Computed values

GdCN2F in Cmcm, #63 was studied in PBEsol, where its θ_D from the mean sound velocity equals 412.5 K.

Mn4GeTe5 in R-3m, #166 was studied in r2SCAN (remark: not the ground state), where its N(E) within ~0.2 eV of E_F equals 0.121 states/eV per atom, its spin polarization near E_F equals 89.45 %, its G_H equals 32.07 GPa, its isotropic Young's modulus in the Voigt–Reuss–Hill (VRH) scheme equals 80.67 GPa, its elastic tensor component C11 equals 95.90 GPa and its elastic tensor component C12 equals 33.01 GPa.

Within PET-OMat-S (machine-learned potential), TiZrNbN2 in R3m, #160 is found to have a lowest ω_opt(Γ) (< 0 if imaginary) of 113.7 cm-1.

3R-MoSe2 in R3m (+1% uniaxial strain along [0001]) was studied in GFN1-xTB (tight binding) (remark: doubtful: it relaxed to a cell whose proportions differ from the given one's by over 8%), where its volume per atom equals 20.3 A^3/atom.

Within r²SCAN+D3(BJ), PbF4 in C2/c is found to have an effective mass of electrons of 0.36 mₑ.

ZrIr6Al in P4/mmm, #123 was studied in MACE-MPA-0 (machine-learned potential) (remark: without LO-TO splitting), where its highest optical phonon frequency at Γ equals 233 cm-1.

YScSb in P4/nmm, #129 was studied in WC, where its N(E) within ~0.2 eV of E_F equals 0.901 states/eV per atom, its G_H equals 44.77 GPa, its isotropic Young's modulus in the Voigt–Reuss–Hill (VRH) scheme equals 112.6 GPa, its elastic tensor component C11 equals 120.1 GPa, its elastic tensor component C12 equals 61.82 GPa and its elastic tensor component C13 equals 43.35 GPa.

HfZr4CN4 in R3m, #160 was studied in PBEsol, where its volume per atom equals 11.9 A^3/atom.

Cs2AgCl in Cmcm, #63 was studied in GAM, where its volume per atom equals 48.6 A^3/atom.

CoNi3 in P-6m2, #187 (+1.5% biaxial strain in the (0001) plane, other dimensions held) was studied in N12, where its mean carrier speed at the Fermi energy equals 2.194 10⁵ m/s, its spin polarization near E_F equals -79.68 %, its highest spin moment of any atom equals 1.645 Bohr magnetons, its energy relative to the unstrained structure equals 6.343 meV per atom and its mean in-plane stress σ_∥ (positive = tensile) equals 6.922 GPa. Experimentally, unstrained CoNi3 (alloy, Fm-3m) has an ordered moment of 1.9 μB (for Co, neutron diffuse scattering).

Fe14CoPt in I4/mmm, #139 was studied in SCAN+rVV10 (remark: doubtful: it includes the strain energy of another functional's geometry), where its E_form equals -0.13 eV/atom.

Rb3IrH6 in Fm-3m, #225 (at 3 GPa) was studied in mBJ, where its median photon energy of the optical transitions equals 9.324 eV.

C8O4Se2 in Pca2_1, #29 (on the lattice of C8O4S2) was studied in r²SCAN+D3(BJ), where its nearest-neighbor distance averaged over all atoms equals 1.345 Å and its average Se-site bond length (2 nearest neighbors) equals 1.863 Å.

thortveitite-type indium disilicate was studied in PBEsol, where its effective mass of electrons equals 0.35 mₑ.

Sr2CaHf3O9 in Pm was studied in LDA, where its effective mass of electrons equals 0.67 mₑ.

Pb2ZnHgTe4 in P2/m, #10 was studied in r2SCAN, where its a-axis lattice constant equals 7.617 Å, its b-axis length equals 4.395 Å, its lattice constant c equals 7.642 Å, its mass density equals 8.192 g/cm³, its nearest-neighbor distance averaged over all atoms equals 3.031 Å and its angle between the a and c axes of the conventional cell equals 109.4 °.

ThMn2Si2 in I4/mmm, #139 (spins up-up-down) was studied in HSEsol, where its N(E) within ~0.4 eV of E_F equals 0.342 states/eV per atom, its spin polarization near E_F equals 5.02 % and its highest spin moment of any atom equals 2.437 Bohr magnetons. In experiments on ThMn2Si2 (tetragonal, I4/mmm), the ordered moment is 1.75 μB (for Mn).

Within r2SCAN, CuTlTe2 in P-4m2 is found to have a G_H of 16.64 GPa, an isotropic Young's modulus in the Voigt–Reuss–Hill (VRH) scheme of 44.34 GPa, an elastic tensor component C11 of 69.39 GPa, an elastic tensor component C12 of 27.48 GPa, an elastic tensor component C13 of 36.92 GPa and an elastic tensor component C33 of 55.24 GPa.

C12H30I4N2 in C2/m, #12 (at 3 GPa) was studied in r2SCAN, where its mass density equals 2.568 g/cm³, its nearest-neighbor distance averaged over all atoms equals 1.246 Å, its shortest N nearest-neighbour distance equals 1.484 Å, its longest N–neighbour distance in the first coordination sphere equals 1.501 Å and its ΔV/V equals -20.94 %.

hexagonal tungsten trioxide in P6/mmm, #191 (+1.12% shear strain between [1-100] and [0001]) was studied in DD-PBE0, where its calculated smallest direct gap equals 2.285 eV. Experiment gives unstrained WO3 (P21/c) a smallest direct gap of 3.5 eV (direct optical gap, photoelectrochemical).

Within HSE06, FeCo3Pd in Imm2 is found to have a calculated energy band gap of 0.00 eV.

Ti6C3N2 in C2/m, #12 (-3% biaxial strain in the (010) plane, other dimensions held) was studied in HSE06, where its calculated energy band gap equals 0.00 eV.

Within PBEsol, Li2CdGeSe2Te2 in Fmm2, #42 (remark: doubtful) is found to have an effective mass of electrons of 0.14 mₑ.

Within LDA, Pt2NiAl3 in Fmmm (remark: doubtful: it includes the strain energy of another functional's geometry) is found to have a total energy with respect to the P-4m2-ordered phase of 29.69 meV per atom.

Mn2CoZnC in P4/mmm, #123 was studied in PET-OMat-S (machine-learned potential), where its volume per atom equals 11.0 A^3/atom.

Within HSE06, Hf5C4O in R-3m, #166 (-2% uniaxial strain along [11-20]) is found to have a N(E) within ~0.2 eV of E_F of 0.237 states/eV per atom.

sphalerite-type cadmium telluride (+1.5% shear strain between [001] and [110]) was studied in r2SCAN, where its calculated smallest direct gap equals 1.117 eV. Measurements on unstrained CdTe (cubic, F-43m) find a band gap of 1.44 eV (direct).

PtHgF6 in R-3 was studied in r2SCAN, where its effective mass of electrons equals 2.03 mₑ.

CsNa2TaSe3O in Cm (at 2 GPa) was studied in RS-DDH, where its calculated smallest direct gap equals 4.224 eV.

Within LDA, Ru4NiGe5 in C2/m, #12 is found to have a N(E) within ~0.2 eV of E_F of 0.638 states/eV per atom.

CaZr2Pt3 in P4/mmm was studied in r2SCAN, where its mass density equals 11.12 g/cm³, its nearest-neighbor distance averaged over all atoms equals 2.868 Å, its a-axis lattice constant equals 3.408 Å, its lattice constant c equals 10.38 Å and its average Zr-site bond length (8 nearest neighbors) equals 2.845 Å.

ordered HfSe1.25S0.75 in Pm, #6 (Pm order with 46% unlike pairs) was studied in r²SCAN+D3(BJ), where its E − E(Pm order, 54% unlike pairs) equals -0.950 meV per atom.